{"formula": "NiPd", "sg": "P4mm", "xc": "SCAN", "D(E) averaged from about 0.4 eV below to about 0.4 eV above E_F [states/eV per atom]": 0.946, "spin polarisation of the electronic states near the Fermi level [%]": -64.70, "max. atomic spin moment m_s [Bohr magnetons]": 0.995}
{"formula": "Ga₆Te₃Se₂S", "case": "2D form, uniaxial Δa/a_0 = +1.5%, with a the shortest lattice vector", "xc": "PBE0", "remark": "doubtful", "ionization energy [eV]": 6.34}
{"formula": "MgCuP", "sg": "Pnma", "case": "+1% equibiaxial strain in (100)", "xc": "SevenNet-l3i5 (machine-learned potential)", "strain energy [meV atom⁻¹]": 1.582, "mean in-plane stress σ_∥ (positive = tensile) [GPa]": 1.666}
{"formula": "ordered HgSe₀.₄Te₀.₆", "sg": "R3m", "case": "+3% equibiaxial strain in (001)", "xc": "SevenNet-l3i5 (machine-learned potential)", "volume [Å^3/atom]": 35.8}
{"formula": "NbRu₃O₈", "sg": "Cmmm", "case": "-1.5% axial strain in the [100] direction", "xc": "DFT (LDA)", "D(E) averaged from about 0.4 eV below to about 0.4 eV above E_F [states/eV per atom]": 0.570}
{"formula": "Cs₆K₃MnSb₄", "sg": "P6₃/mmc", "xc": "DFT (PBE)", "volume [Å^3/atom]": 45.2}
{"formula": "hcp Ag", "sg": "P63/mmc", "case": "-1% uniaxial strain along [0001]", "xc": "DFT (LDA)", "remark": "without LO-TO splitting", "ω_max(Γ) [1/cm]": 194}
{"formula": "Ni₂AsBr", "sg": "P6̄m2", "xc": "DFT (PBEsol)", "D(E) averaged from about 0.2 eV below to about 0.2 eV above E_F [states/eV per atom]": 0.693, "average Fermi velocity [10⁵ m/s]": 3.341}
{"formula": "HP3-silicon(IV) sulfide", "case": "-0.75% equibiaxial strain in (001)", "experiment": "unstrained SiS2 (bulk chain structure of edge-sharing tetrahedra, Ibam): highest zone-centre phonon 630 cm⁻¹ (Raman)", "xc": "DFT (LDA)", "remark": "without LO-TO splitting", "ω_max(Γ) [1/cm]": 545}
{"formula": "GeSc2Se2Te2", "sg": "Imm2", "xc": "DFT (PBEsol)", "volume [Å^3/atom]": 25.7}
{"formula": "Ti₂N₂O", "sg": "I4/mmm", "xc": "DFT (PBEsol)", "VRH shear modulus G [GPa]": 44.19, "Young's modulus E in the Hill approximation [GPa]": 122.5, "VRH Poisson's ratio": 0.386, "longitudinal wave velocity of the polycrystalline aggregate [km s⁻¹]": 8.465, "polycrystalline transverse sound velocity [km s⁻¹]": 3.645}
{"formula": "Gd2AuAs4", "sg": "P-4m2", "xc": "DFT (PBEsol)", "net magnetic moment μ [μB per atom]": 1.96}
{"formula": "Zr3N", "sg": "R-3c", "case": "-2.25% biaxial strain in the (0001) plane, other dimensions held", "xc": "DFT (r2SCAN)", "electronic density of states at the Fermi level N(E_F) [states/eV per atom]": 0.770, "strain energy [meV atom⁻¹]": 20.11, "mean in-plane stress σ_∥ (positive = tensile) [GPa]": -8.175}
{"formula": "Sn₃MgO₄", "sg": "P4mm", "xc": "vdW-DF-cx", "electron effective mass [m_e]": 0.43}
{"formula": "K₆ZnTe₄", "sg": "P6₃mc", "case": "at the lattice parameters of K₆CdTe₄", "xc": "HSE06@PBE", "calculated lowest direct band-gap energy E_dir [eV]": 2.209}
{"formula": "Au3CuSn4", "sg": "P2/m", "case": "-2% uniaxial strain along [001]", "xc": "DFT (r2SCAN)", "D(E) averaged from about 0.2 eV below to about 0.2 eV above E_F [states/eV per atom]": 0.312, "strain energy [meV atom⁻¹]": 1.786, "uniaxial normal stress (compression negative) [GPa]": -1.341}
{"formula": "TiNbCo₄", "sg": "F4̄3m", "case": "+1.2% equibiaxial strain in (111)", "xc": "DFT (PBEsol)", "net magnetic moment μ [μB per atom]": 0.17}
{"formula": "CuMg", "sg": "Pm3̄m", "xc": "DFT (PBEsol)", "formation enthalpy [eV per atom]": -0.06}
{"formula": "NaVO₂", "sg": "C2/m", "case": "+1.6% equibiaxial strain in (100)", "xc": "r2SCAN+rVV10", "volume [Å^3/atom]": 10.4}
{"formula": "Pt₃NiGe₂Si₂", "sg": "Pm", "case": "-1.5% equibiaxial strain in (001)", "xc": "DFT (PBEsol)", "longest Pt–X distance (X = first-shell neighbor) [angstrom]": 2.972, "out-of-plane strain ε_⊥ for the (001) orientation [%]": 1.616}
{"formula": "rock salt vanadium monocarbide", "xc": "MS2", "D(E) averaged from about 0.2 eV below to about 0.2 eV above E_F [states/eV per atom]": 0.542, "average Fermi velocity [10⁵ m/s]": 4.850}
{"formula": "MnFeCo", "sg": "I4mm", "xc": "DFT (PBE)", "remark": "doubtful", "volume [Å^3/atom]": 10.8}
{"formula": "quartz (silicon dioxide)", "sg": "P3₂21", "experiment": "optical gap 8.5 eV (the onset of absorption, not the exciton's peak, at 80 K, by optical absorption, on a single crystal)", "xc": "HSE06@PBE", "calculated VBM–CBM gap [eV]": 7.69}
{"formula": "orthorhombic dicalcium silicide", "xc": "PBE+D3(BJ)", "lowest zone-center optical phonon frequency (negative if imaginary) [1/cm]": 96.91}